First-principles data

Compound & Symmetry & Case & observed & Theory & Remark & Result \\
\hline
WMoS4 & - & sheet, -1.5% biaxial strain in its plane & - & GLLB-SC & - & theoretical minimum direct energy gap 2.619 eV \\
InBiSb$_4$Se$_6$Te$_3$ & - & 2D form, biaxially strained in plane by +2.4% & - & PBEsol & - & theoretical minimum direct energy gap 0.846 eV \\
W$_7$Re & P-4m2 & - & - & PBE & doubtful & density of states N(E) averaged over approximately E$_F$ ± 0.2 eV 0.532 states/eV per atom \\
PdCd$_3$ & Pm-3m & -1.5% axial strain in the [001] direction & - & vdW-DF2 & without LO-TO splitting & highest optical phonon frequency at Γ 133 cm-1 \\
Hg$_2$Nb$_2$O$_7$ & Fd-3m & (001) biaxial strain, ε = +1% & unstrained Hg2Nb2O7 (Fd-3m): band gap 1.8 eV & HSE06+D3(BJ)-ATM & - & theoretical bandgap 2.02 eV \\
MnP-type WP & Pnma & -0.5% uniaxial strain along [100] & - & LDA & - & density of states N(E) averaged over approximately E$_F$ ± 0.2 eV 0.416 states/eV per atom \\
ordered In$_2$S$_{1.5}$Se$_{1.5}$ & R32 & - & - & PBE & doubtful & single-crystal elastic constant C44 13.57 GPa; VRH Poisson's ratio 0.371; longitudinal sound velocity v$_l$ (polycrystalline) 4.024 km s⁻¹; transverse wave speed c$_T$ in a polycrystalline solid 1.822 km s⁻¹; θ$_D$^el 209.7 K \\
Ti3AlC2 & P63/mmc & - & - & MACE-MPA-0 (machine-learned potential) & - & volume per atom 12.7 Å^3/atom \\
Hf$_2$Zr$_3$NbN$_6$ & P3m1 & - & - & PBEsol & - & volume per atom 11.4 Å^3/atom \\
LiPdSi$_2$ & Cmcm & - & - & MACE-MPA-0 (machine-learned potential) & doubtful: it relaxed to a cell whose proportions differ from the given one's by over 8% & volume per atom 16.2 Å^3/atom \\
Co$_3$Pd$_2$Ni$_2$ & R3m & - & - & PW91 & - & total magnetic moment per atom 1.03 Bohr magnetons per atom \\
A15 V$_3$As & Pm-3n & (110) biaxial strain, ε = +1% & - & PBEsol & - & frequency of the lowest Γ-point optical mode (negative values denote imaginary frequencies) 148.1 cm-1 \\
SiO2 & C2 & +2% biaxial strain in the (001) plane, other dimensions held & - & PBE & - & average distance from each atom to its closest neighbor 1.636 Å; smallest first-neighbour distance of oxygen 1.627 Å; longest center-to-vertex distance in the O coordination polyhedron 1.659 Å \\
rock-salt lead telluride & - & - & volume 29.18 Å³/atom (diffraction) & r²SCAN & - & volume per atom 34.9 Å^3/atom \\
CuCrTaO4 & P4122 & - & - & PBE+U & - & lattice parameter a 6.278 Å; length of lattice vector c 9.598 Å \\
ordered NiGe$_{0.125}$Si$_{0.875}$ & Pm & (100) biaxial strain, ε = -1.5% & - & PBEsol & - & volume per atom 11.8 Å^3/atom \\